Simulation summary

DFT-r2SCAN predicts that Dy6InS4 (dysprosium indium sulfide) [C2/m, No. 12] (remark: 4f moments left out) has a net spin moment of 0.00 Bohr magnetons per atom.
r2SCAN+rVV10 predicts that Lu2Se2S [Fddd, No. 70] has a net spin moment of 0.00 Bohr magnetons per atom.
r2SCANh predicts that RhSbAs [P21/c, No. 14] has a net spin moment of 0.00 Bohr magnetons per atom.
DFT-r2SCAN gives intermetallic Y2Cu7Al3 [P2/m, No. 10] a net spin moment of 0.00 Bohr magnetons per atom.
DFT-r2SCAN predicts that intermetallic CaRu2Ga3 [Cmcm, No. 63] has a net spin moment of 0.00 Bohr magnetons per atom.
r2SCAN+rVV10 gives RbK(OH)2 [P21, No. 4] a net spin moment of 0.00 Bohr magnetons per atom.
DFT-r2SCAN gives CsCOF3 [P21/c, No. 14] a net spin moment of 0.00 Bohr magnetons per atom.
DFT-r2SCAN predicts that LaHfCo6B4 (lanthanum hafnium cobalt boride) [Pmmm, No. 47] has a net spin moment of 0.00 Bohr magnetons per atom.
r2SCAN+rVV10 predicts that CuZn2AlTe4 (copper zinc aluminum telluride) [I-42m, No. 121] has a net spin moment of 0.00 Bohr magnetons per atom.
DFT-r2SCAN predicts that La2Co2O3Te2 [I4/mmm, No. 139] has a net spin moment of 0.00 Bohr magnetons per atom.
DFT-r2SCAN predicts that intermetallic Ca3Ni2 [C2/m, No. 12] has a net spin moment of 0.00 Bohr magnetons per atom.
DFT-r2SCAN gives intermetallic Ti2NbTl [P4/mmm, No. 123] a net spin moment of 0.00 Bohr magnetons per atom.
DFT-r2SCAN gives Ag4TeSe2 [P1, No. 1] a net spin moment of 0.00 Bohr magnetons per atom.
DFT-r2SCAN predicts that TaOs3 [P63/mmc] has a net spin moment of 0.00 Bohr magnetons per atom.
r2SCAN+rVV10 predicts that Al6Ge5 [R-3c] has a net spin moment of 0.00 Bohr magnetons per atom.
DFT-r2SCAN gives TiVGaN (titanium vanadium gallium nitride) [P-3m1, No. 164] a net spin moment of 0.00 Bohr magnetons per atom.
DFT-r2SCAN predicts that LiScO2 (lithium scandium oxide) [I41/amd, No. 141] has a net spin moment of 0.00 Bohr magnetons per atom.
DFT-r2SCAN predicts that Nb2RuB2 (niobium ruthenium boride) [P4/mnc, No. 128] has a net spin moment of 0.00 Bohr magnetons per atom.
DFT-r2SCAN predicts that K2Se3 (potassium selenide) [Cmc21, No. 36] has a net spin moment of 0.00 Bohr magnetons per atom.
DFT-r2SCAN predicts that filled Re3B-type V3PN has a net spin moment of 0.00 Bohr magnetons per atom.
r2SCAN+U predicts that monoclinic CuO [C2/c] has a net spin moment of 0.00 Bohr magnetons per atom.
DFT-HSE06 gives Ba3La(CN2)2F5 [Cm, No. 8] a net spin moment of 0.00 Bohr magnetons per atom.
DFT-r2SCAN predicts that intermetallic Ta4MoFe [P4/mmm, No. 123] (remark: the magnetic order is undecided) has a net spin moment of 0.00 Bohr magnetons per atom.
r2SCAN+U+rVV10 gives Sr2CuF6 [Cmce] (remark: the magnetic order is undecided) a net spin moment of 0.11 Bohr magnetons per atom.
DFT-r2SCAN predicts that Zn2GeS4 [I-4, No. 82] has a net spin moment of 0.00 Bohr magnetons per atom.
DFT-HSE06 predicts that Sr3Co2O6 [R-3c] (remark: the magnetic order is undecided) has a net spin moment of 0.00 Bohr magnetons per atom. Experimentally, Sr3Co2O6 (R-3c) has a saturation moment per atom of 0.4091 μB (powder, in a saturating field, SQUID magnetometry).
r2SCAN+U gives NbVO4 (niobium vanadium oxide) [P21/c, No. 14] a net spin moment of 0.00 Bohr magnetons per atom.
DFT-r2SCAN gives CsAg3Se2 [C2/m] a net spin moment of 0.00 Bohr magnetons per atom.
r2SCAN+rVV10 predicts that SiPN3 [Cc, No. 9] has a net spin moment of 0.00 Bohr magnetons per atom.
DFT-r2SCAN gives LiAgF2 [C2/m] a net spin moment of 0.00 Bohr magnetons per atom.
DFT-r2SCAN predicts that Ni3In2S2 (nickel indium sulfide) [R-3m, No. 166] has a net spin moment of 0.00 Bohr magnetons per atom.
DFT-r2SCAN gives LuPdGe [P-62m] a net spin moment of 0.00 Bohr magnetons per atom.